Simulation summary

According to revPBE, SbSeI in Pnma (remark: it relaxed far from the starting structure) has a lattice constant a of 12.150 Å, a lattice constant b of 4.283 Å and a lattice constant c of 12.666 Å. As measured, SbSeI (Pnma) has a = 8.708, b = 4.131, c = 10.422 Å (on the paper's own axes).
At the vdW-DF3-opt2 level, rock-salt VO in Fm-3m shows a volume of 9.3 Å³/atom. In the lab, VO (Fm-3m) shows a volume of 8.74 Å³/atom (diffraction).
At the revPBE level, orthorhombic BiNbO$_{4}$ in Pnna, orthorhombic shows a calculated least direct gap of 3.22 eV. As measured, BiNbO4 (P-1) has an optical gap of 3.36 eV (at an unstated temperature, by diffuse reflectance, on a polycrystal).
At the MS2 level, D023 ZrAl$_{3}$ in I4/mmm, tetragonal shows a volume of 17.2 Å³/atom. In experiments on it, the volume is 17.34 Å³/atom (diffraction).
According to vdW-DF3-opt2, CaZn2 in Imma has an isotropic shear modulus of 24.4 GPa, an isotropic Young's modulus of 62.7 GPa, an isotropic Poisson's ratio of 0.284, an elastic constant C11 of 108 GPa, an elastic constant C12 of 17.2 GPa and an elastic constant C13 of 37.9 GPa.
At the HSE06 hybrid DFT level, monoclinic MgGa$_{2}$S$_{4}$ in C2/c, monoclinic (structure from r2SCAN relaxation) (remark: on the structure from r²SCAN, of the electrons alone, at long wavelengths) shows a refractive index of 2.24 and a birefringence of 0.0758.
At the HSE06+D3 level, orthorhombic Pd(IO$_{3}$)$_{2}$ in Pbca, orthorhombic shows a calculated least direct gap of 3.05 eV.
According to HSE06+D3, orthorhombic BaLa$_{2}$In$_{2}$S$_{7}$ in Pbam, orthorhombic has a formation energy of -1.84 eV/atom.
At the SCAN level, cubic ZrB$_{12}$ in Fm$\bar{3}$m, cubic shows a lattice constant a of 7.378 Å. Experiment gives it a = 7.408 Å (cubic).
According to revPBE+D3, orthorhombic Li$_{2}$Mo$_{2}$O$_{5}$(SeO$_{3}$)$_{2}$ in Pmn2$_{1}$, orthorhombic has a lattice constant a of 8.301 Å, a lattice constant b of 16.709 Å and a lattice constant c of 19.274 Å.
According to PBE+U, monoclinic NiSO$_{4}$·H$_{2}$O in C2/c, monoclinic has an elastic constant C33 of 86.0 GPa, an elastic constant C44 of 31.7 GPa and an elastic constant C66 of 32.0 GPa.
At the HSEsol level, cubic KTaO$_{3}$ shows an electronic permittivity of 4.56. When it is measured, the electronic permittivity is 4.3 (single crystal, infrared reflectivity).